DFT results

With r2SCAN, we obtain for monoclinic Mo3WN4 [P2/m, no. 10] (+1% uniaxial strain along [010]) a density of states within about 0.2 eV of the Fermi energy of 0.418 states/eV per atom.
With SCAN, we obtain for WCoAl2 [P4/mmm] a density of states within about 0.2 eV of the Fermi energy of 0.474 states/eV per atom and an average Fermi velocity of 4.663 10⁵ m/s.
Calculations on trigonal Sn3SiC2 [P3m1, no. 156] (on the lattice of Ge3SiC2) with LDA yield a density of states within about 0.2 eV of the Fermi energy of 0.317 states/eV per atom.
Calculations on orthorhombic NiPtGe2 [Pmc21, no. 26] (+2% uniaxial strain along [001]) with PBE yield a density of states within about 0.2 eV of the Fermi energy of 0.302 states/eV per atom, an energy difference ΔE with respect to the unstrained lattice of 2.155 meV atom⁻¹ and a σ_uniaxial (tensile > 0) of 2.127 GPa.
Calculations on L10 CoPt [P4/mmm] with PBEsol yield a density of states within about 0.2 eV of the Fermi energy of 1.100 states/eV per atom, an average Fermi velocity of 3.847 10⁵ m/s, a near-EF spin polarization of -62.24 % and a maximum site-projected spin moment of 1.800 μ_B. In experiments on CoPt (P4/mmm), the ordered moment is 1.7 μB (for Co, on a powder).
With SCAN, we obtain for hexagonal MoWN2 [P63/mmc, no. 194] (+3% uniaxial strain along [1-100], other dimensions held) a density of states within about 0.2 eV of the Fermi energy of 0.342 states/eV per atom.
Calculations on rhombohedral CuCdO2 [R3m, no. 160] (+1% uniaxial strain along [0001]) with SCAN yield a density of states within about 0.2 eV of the Fermi energy of 0.572 states/eV per atom, an average Fermi velocity of 1.782 10⁵ m/s, a near-EF spin polarization of -93.00 % and a maximum site-projected spin moment of 0.622 μ_B.
With PBE+rVV10L, we obtain for tetragonal Sn2Zr3Sr3C2 [P-4m2, no. 115] a density of states within about 0.2 eV of the Fermi energy of 0.564 states/eV per atom.
Calculations on hexagonal tungsten phosphide [P-6m2, no. 187] with r2SCAN yield a density of states within about 0.2 eV of the Fermi energy of 0.370 states/eV per atom and an average Fermi velocity of 6.924 10⁵ m/s.
With rSCAN, we obtain for trigonal silver aluminum telluride [P-3m1, no. 164] (-1.5% biaxial strain in the (0001) plane) a density of states within about 0.2 eV of the Fermi energy of 0.117 states/eV per atom.
With AM05, we obtain for Ta2PSbS2 [Cm] (+2.25% shear strain between [010] and [100]) a density of states within about 0.2 eV of the Fermi energy of 0.365 states/eV per atom, an energy difference ΔE with respect to the unstrained lattice of 1.798 meV atom⁻¹ and a shear stress τ of 1.387 GPa.
With PBE, we obtain for trigonal MoCrN2 [P-3m1, no. 164] (remark: doubtful) a density of states within about 0.2 eV of the Fermi energy of 0.690 states/eV per atom and an average Fermi velocity of 4.304 10⁵ m/s.
Calculations on Fe7Co [Im-3m] with r2SCAN yield a density of states within about 0.2 eV of the Fermi energy of 0.562 states/eV per atom, a near-EF spin polarization of -51.89 % and a maximum site-projected spin moment of 2.653 μ_B.
With PBE+D3(BJ), we obtain for hexagonal NbTiS4 [P-6m2, no. 187] a density of states within about 0.2 eV of the Fermi energy of 0.524 states/eV per atom.
Calculations on tetragonal Cu4TlSe3 [P4/mmm, no. 123] with PBE yield a density of states within about 0.2 eV of the Fermi energy of 0.388 states/eV per atom.
Calculations on orthorhombic In4CuAg3 [Pmm2, no. 25] with LAK yield a density of states within about 0.2 eV of the Fermi energy of 0.307 states/eV per atom.
With r2SCAN, we obtain for cubic Co4NbTi [F-43m, no. 216] a density of states within about 0.2 eV of the Fermi energy of 1.082 states/eV per atom, a near-EF spin polarization of 30.26 % and a maximum site-projected spin moment of 1.511 μ_B.
With PBEsol, we obtain for tetragonal NiTiSi2 [P4/mmm, no. 123] a density of states within about 0.2 eV of the Fermi energy of 0.481 states/eV per atom, an average Fermi velocity of 4.204 10⁵ m/s, a polycrystalline shear modulus in the Voigt-Reuss-Hill approximation of 52.02 GPa, a modulus of elasticity (Hill average) of 141.7 GPa, a C11 of 214.6 GPa and a C12 of 176.7 GPa.
Calculations on hexagonal Tl2Ba [P63/mmc, no. 194] (+1% biaxial strain in the (0001) plane) with PBEsol (remark: doubtful) yield a density of states within about 0.2 eV of the Fermi energy of 0.183 states/eV per atom.
With PBEsol, we obtain for cubic antimony [Pm-3m, no. 221] (at 4.5 GPa) a density of states within about 0.2 eV of the Fermi energy of 0.462 states/eV per atom and an average Fermi velocity of 16.20 10⁵ m/s.
With LDA, we obtain for BaLaZr2O6 [Fm-3m] (remark: doubtful) a density of states within about 0.2 eV of the Fermi energy of 0.385 states/eV per atom.
Calculations on HfZrN2 [P-6m2] (+1% uniaxial strain along [1-100]) with AM05 yield a density of states within about 0.2 eV of the Fermi energy of 0.267 states/eV per atom.
Calculations on TiTaSi2 [P-6m2] (+2.4% uniaxial strain along [001], other dimensions held) with PBEsol yield a density of states within about 0.2 eV of the Fermi energy of 0.469 states/eV per atom and an average Fermi velocity of 6.020 10⁵ m/s.
Calculations on Ga2PSb [P3m1] with PBE yield a density of states within about 0.2 eV of the Fermi energy of 0.055 states/eV per atom, a polycrystalline shear modulus in the Voigt-Reuss-Hill approximation of 34.21 GPa, a modulus of elasticity (Hill average) of 85.11 GPa, a C11 of 102.3 GPa, a C12 of 36.19 GPa and a C13 of 23.00 GPa.
Calculations on rocksalt zinc telluride [Fm-3m, no. 225] with PBEsol+SOC yield a density of states within about 0.2 eV of the Fermi energy of 0.518 states/eV per atom and an average Fermi velocity of 6.182 10⁵ m/s.
Calculations on a nanosheet of CuCa2O2Br2 (+2.4% biaxial strain in its plane) with PBEsol yield a density of states within about 0.2 eV of the Fermi energy of 0.143 states/eV per atom, an energy difference ΔE with respect to the unstrained lattice of 12.85 meV atom⁻¹ and an average in-plane stress (tensile positive) of 3.855 N/m.
With PBEsol+U, we obtain for cubic CdEu3O4 [Pm-3m, no. 221] a density of states within about 0.2 eV of the Fermi energy of 0.345 states/eV per atom, a near-EF spin polarization of 87.88 % and a maximum site-projected spin moment of 6.684 μ_B.
With PBE, we obtain for rhombohedral Hg5STe4 [R3m, no. 160] (on the lattice of Cd5STe4) (remark: doubtful) a density of states within about 0.2 eV of the Fermi energy of 0.056 states/eV per atom.
Calculations on tetragonal MoTiPb2O6 [I4/m, no. 87] with r2SCAN yield a density of states within about 0.2 eV of the Fermi energy of 0.399 states/eV per atom.
Calculations on rocksalt scandium monosulfide [Fm-3m, no. 225] (+2% biaxial strain in the (001) plane, other dimensions held) with PBEsol yield a density of states within about 0.2 eV of the Fermi energy of 0.538 states/eV per atom, an average Fermi velocity of 7.118 10⁵ m/s, an energy difference ΔE with respect to the unstrained lattice of 11.23 meV atom⁻¹ and a mean in-plane stress σ∥ (positive = tensile) of 5.196 GPa.
Calculations on monoclinic Sn2Ag3Ni3 [Pm, no. 6] with PBE yield a density of states within about 0.2 eV of the Fermi energy of 0.536 states/eV per atom.
With PBE, we obtain for rhombohedral ZrHf4CN4 [R3m, no. 160] a density of states within about 0.2 eV of the Fermi energy of 0.290 states/eV per atom.